Calculated properties

BaMn2As2 (I4/mmm); HSE06 hybrid DFT; calculated smallest direct band-gap energy E<sub>g</sub>,dir: 1.39 eV
L12 CrPt<sub>3</sub>; MS2; spin moment per Cr atom: 2.71 Bohr magnetons; spin moment per Pt atom: 0.02 Bohr magnetons; vs measured: ordered moment 2.22 μB (for Cr, 300 K, ordered alloy), ordered moment 0.27 μB (Cu3Au type, for Pt, ordered state)
Gd(NO<sub>3</sub>)(OH)<sub>2</sub> (P2<sub>1</sub>); LAK; mean atomic volume: 10.1 Å^3/atom; vs measured: volume 10.11 Å³/atom (296 K, diffraction)
PtPb (P63/mmc); RPBE; mean atomic volume: 23.8 Å^3/atom; vs measured: volume 21.49 Å³/atom (diffraction)
CsBa<sub>2</sub>SnS<sub>4</sub>Cl (P2<sub>1</sub>/c), on the r2SCAN+rVV10 structure; GLLB-SC; calculated energy band gap: 4.70 eV; vs measured: CsBa2SnS4Cl (α, monoclinic): band gap 2.6 eV
columbite-(Mn) (manganese(II) niobate), on the r2SCAN+D3 structure; HSE06 hybrid DFT (remark: on the structure from r²SCAN+D3); high-frequency dielectric constant: 4.96
YbAgGe (P-62m); BLYP; magnetic moment: 0.00 μB/atom
O'3-sodium nickel dioxide (C2/m); rev-vdW-DF2; magnetic moment: 0.25 μB/atom
half-Heusler HfPdSn; RPBE; lattice parameter a: 6.413 Å; vs measured: a = 6.299 Å (diffraction)
alpha-niobium(IV) oxide; DFT (PBE) (remark: of the electrons alone, at long wavelengths); optical refractive index: 3.58; birefringence Δn: 0.276
LaPt (Cmcm); r2SCAN+D3; enthalpy of formation: -1.25 eV atom⁻¹; vs measured: formation enthalpy -199 kJ/mol (298 K, high temperature calorimetry)
Aurivillius-phase strontium bismuth niobium oxide (Cmc2<sub>1</sub>); DFT (PBEsol); calculated smallest direct band-gap energy E<sub>g</sub>,dir: 2.35 eV; vs measured: band gap 3.43 eV (orthorhombic)
B33 HfPt (Cmcm); r2SCAN0; mean atomic volume: 18.5 Å^3/atom; vs measured: HfPt (Pm-3m): volume 16.85 Å³/atom (diffraction)
szomolnokite (FeSO4·H2O) (C2/c); PBE+D3 (remark: D3 may have made this false); bulk elastic modulus: 51 GPa; vs measured: bulk modulus 45.2 GPa (high-pressure XRD)
NaCl-type ytterbium(II) selenide; r2SCANh; elastic stiffness c33: 133 GPa; elastic stiffness c44: 31.6 GPa; elastic stiffness c66: 31.6 GPa
ZrSe<sub>3</sub> (zirconium triselenide) (P2<sub>1</sub>/m); r2SCAN0; high-frequency dielectric constant: 7.27
Mg2GeSe4 (Pnma), on the r2SCAN structure; an optimally tuned hybrid with spin-orbit coupling; calculated smallest direct band-gap energy E<sub>g</sub>,dir: 3.05 eV; vs measured: band gap 2.02 eV (orthorhombic, single crystal)
tetragonal CsAuCl<sub>3</sub> perovskite; revPBE+D3; mean atomic volume: 31.1 Å^3/atom; vs measured: volume 30.49 Å³/atom (diffraction)
BaGd<sub>2</sub>ZnO<sub>5</sub> (Pnma); HSE06 hybrid DFT; lattice parameter a: 12.467 Å; lattice constant b: 5.762 Å; lattice constant c: 7.169 Å; vs measured: a = 12.494, b = 5.774, c = 7.157 Å (powder X-ray Rietveld refinement, on the paper's own axes)
Cs5P5Se12 (P-4), on the r2SCAN+rVV10 structure; G0W0@HSE06; calculated energy band gap: 3.03 eV; vs measured: optical gap 2.17 eV (approximate absorption edge)
HfGeO<sub>4</sub> (hafnium germanate) (I4<sub>1</sub>/a); HSE06+D3; calculated smallest direct band-gap energy E<sub>g</sub>,dir: 6.49 eV
double perovskite Sr<sub>2</sub>CaWO<sub>6</sub> (P2<sub>1</sub>/c); r2SCAN+D4; enthalpy of formation: -3.09 eV atom⁻¹
HfPtSn (F-43m); vdW-DF-cx; mean atomic volume: 21.0 Å^3/atom; vs measured: volume 20.94 Å³/atom (diffraction)
LaNi (Cmcm); PBE+D3; mean atomic volume: 21.9 Å^3/atom